Computed values

Calculations on Al2GaInN4 (P-42m, #111) with r2SCAN meta-GGA (remark: without LO-TO splitting) yield a highest optical phonon frequency at Γ of 691 cm-1. With DFT (PBEsol), we obtain for monoclinic AlNbO4 (C2/m) (+1% biaxial strain in the (001) plane) (remark: without LO-TO splitting) a highest optical phonon frequency at Γ of 919 cm-1. Calculations on MgO (P63/m) with r2SCAN meta-GGA (remark: without LO-TO splitting) yield a highest optical phonon frequency at Γ of 685 cm-1. As measured, MgO (rocksalt, Fm-3m) has a highest zone-centre phonon of 396 cm⁻¹ (single crystal, 300 K, infrared spectroscopic ellipsometry). With r2SCAN+rVV10, we obtain for GeBi2S4 (R-3m, #166) (at 1.5 GPa) (remark: without LO-TO splitting) a highest optical phonon frequency at Γ of 284 cm-1. With DFT (PBEsol), we obtain for Al3CuNi2 (P-3m1, #164) (remark: without LO-TO splitting) a highest optical phonon frequency at Γ of 339 cm-1. Calculations on Hf2Ge (I4/mcm, #140) (-0.5% uniaxial deformation along [110]) with r2SCAN meta-GGA (remark: without LO-TO splitting) yield a highest optical phonon frequency at Γ of 251 cm-1. Calculations on Sr5OSe4 (I4/mmm) (at 1 GPa) with HSE06 hybrid DFT (remark: without LO-TO splitting) yield a highest optical phonon frequency at Γ of 339 cm-1. With r2SCAN meta-GGA, we obtain for Y2Sr2O5 (C2/m, #12) (remark: without LO-TO splitting) a highest optical phonon frequency at Γ of 532 cm-1. With r2SCAN meta-GGA, we obtain for TaHfSi2CGe3 (Cm, #8) (remark: without LO-TO splitting) a highest optical phonon frequency at Γ of 807 cm-1. With PET-OMat-S+D3(BJ) (machine-learned potential), we obtain for Cs2PbCl5Br (I4mm) (remark: without LO-TO splitting) a highest optical phonon frequency at Γ of 250 cm-1. Calculations on W2VCN2 (C2, #5) (at 5 GPa) with PET-OMAD-S (machine-learned potential) (remark: without LO-TO splitting) yield a highest optical phonon frequency at Γ of 743 cm-1. Calculations on SnLi2O3 (Cmmm, #65) (+2.4% uniaxial deformation along [100]) with DFT-LDA (remark: without LO-TO splitting) yield a highest optical phonon frequency at Γ of 632 cm-1. With DFT (PBEsol), we obtain for SrTiN2 (R-3m) (remark: without LO-TO splitting) a highest optical phonon frequency at Γ of 619 cm-1. With r2SCAN meta-GGA, we obtain for PbSr2Se3 (P-3m1, #164) (remark: without LO-TO splitting) a highest optical phonon frequency at Γ of 182 cm-1. Calculations on AuCaAs (P6_3mc, #186) with DFT (PBEsol) (remark: without LO-TO splitting) yield a highest optical phonon frequency at Γ of 225 cm-1. Calculations on VNa2KO4 (I-42m, #121) (at 7.5 GPa) with HSE06 hybrid DFT (remark: without LO-TO splitting) yield a highest optical phonon frequency at Γ of 887 cm-1.